DFT results

| Formula | Symmetry | experiment | Theory | Bulk modulus [GPa] |
|---|---|---|---|---|
| Ca₂Rh₃Li | R3̄m | - | HSE06 | 87 |
| ZnCd2 | Fm-3m | - | PBEsol | 58 |
| rock-salt SrO | Fm3̄m | bulk modulus = 88 GPa (rocksalt, adiabatic) | LDA | 104 |
| YSc₂S₃ | P3̄m1 | - | r2SCAN | 103 |
| Cd3HgSe2STe | Cm | - | PBEsol | 49 |
| PbAg₂Se₂ | P3̄m1 | - | vdW-DF2 | 41 |
| MgYAu2Zn2 | P-3m1 | - | PBEsol | 94 |
| HfZr₂Nb₆Mo₃ | Cmmm | - | r2SCAN | 156 |
| Mg₂AlB₆ | R3̄m | - | PBEsol | 168 |
| LiZrPdAl | F4̄3m | - | PBEsol | 123 |
| MgZn₄S₅ | I4̄m2 | - | PET-MAD-S 1.6 (machine-learned potential) | 72 |
| TaNbCu₃In₃ | P4mm | - | PBEsol | 125 |
| TiTa₂Mo₅ | I4/mmm | - | PBEsol | 239 |
| Zn₅S₂Se₂Te | I4̄m2 | - | Stillinger-Weber (force field) | 84 |
| Ca₃GeF₂ | Cmcm | - | PBE0 | 45 |
| LaZnSi | P63/mmc | - | HSE06 | 80 |
| HfNbMn2 | P4/mmm | - | BEEF-vdW | 187 |
| HfPt₂ | Cmcm | - | SevenNet-0 (machine-learned potential) | 186 |
| IrAsTe | Pmn2₁ | - | r2SCAN | 145 |
| KTlCu₂Br₄ | I222 | - | HSE06 | 10 |
| GaAl3AsP2Sb | Cm | - | PET-OMat-S (machine-learned potential) | 66 |
| Hg₂Zn₃S₃Se₂ | R3m | - | PBEsol | 63 |
| Na₂CdGeS₄ | I4̄ | - | PBEsol | 31 |
| Mg₂GeO₄ | P3̄m1 | Mg2GeO4 (Pnma): bulk modulus = 120 GPa (Brillouin spectroscopy) | PBEsol | 115 |